rhodochrosite (CMnO3); B3LYP; elastic modulus C33: 121 GPa; elastic modulus C44: 38.3 GPa; elastic modulus C66: 58.2 GPa; vs experimental value: C33 133 GPa (Brillouin scattering), C44 44.5 GPa (Brillouin scattering), C66 66 GPa (Brillouin scattering)
Be3Mn4Si3O12S (space group P-43n); optB86b-vdW; elastic modulus C33: 158 GPa; elastic modulus C44: 50.6 GPa; elastic modulus C66: 50.6 GPa
rock-salt BaO (space group Fm-3m); vdW-DF-cx; elastic modulus C33: 140 GPa; elastic modulus C44: 33.4 GPa; elastic modulus C66: 33.4 GPa; vs experimental value: C44 34 GPa (NaCl structure)
C15 Fe2Zr (space group Fd-3m); revPBE+D3; elastic modulus C33: 247 GPa; elastic modulus C44: 92.4 GPa; elastic modulus C66: 92.4 GPa
Bi2MnTe4 (space group R-3m); BEEF-vdW; elastic modulus C33: 16.3 GPa; elastic modulus C44: 10.1 GPa; elastic modulus C66: 17.6 GPa
rock-salt BaS (space group Fm-3m); vdW-DF-cx; elastic modulus C33: 108 GPa; elastic modulus C44: 17.4 GPa; elastic modulus C66: 17.4 GPa
B2 CoTi (space group Pm-3m); optB86b-vdW; elastic modulus C33: 248 GPa; elastic modulus C44: 64.8 GPa; elastic modulus C66: 64.8 GPa; vs experimental value: C44 68 GPa (rectangular parallelepiped resonance)
chalcopyrite AgGaS2; HSEsol; elastic modulus C33: 87.5 GPa; elastic modulus C44: 29.5 GPa; elastic modulus C66: 36.7 GPa; vs experimental value: C33 75.1 GPa (chalcopyrite), C44 24.1 GPa (chalcopyrite, Brillouin scattering), C66 30.8 GPa (chalcopyrite, Brillouin scattering)
B6Gd (space group Pm-3m); optB88-vdW; elastic modulus C33: 461 GPa; elastic modulus C44: 53.8 GPa; elastic modulus C66: 53.8 GPa; vs experimental value: C44 42 GPa (single crystal, 200 K, ultrasonic)
gamma AlTi; rVV10; elastic modulus C33: 171 GPa; elastic modulus C44: 116 GPa; elastic modulus C66: 40.9 GPa
antifluorite BBe2; revPBE+D3; elastic modulus C33: 286 GPa; elastic modulus C44: 148 GPa; elastic modulus C66: 148 GPa
calcite-type CO3Zn; revPBE+D3; elastic modulus C33: 146 GPa; elastic modulus C44: 41.8 GPa; elastic modulus C66: 65.9 GPa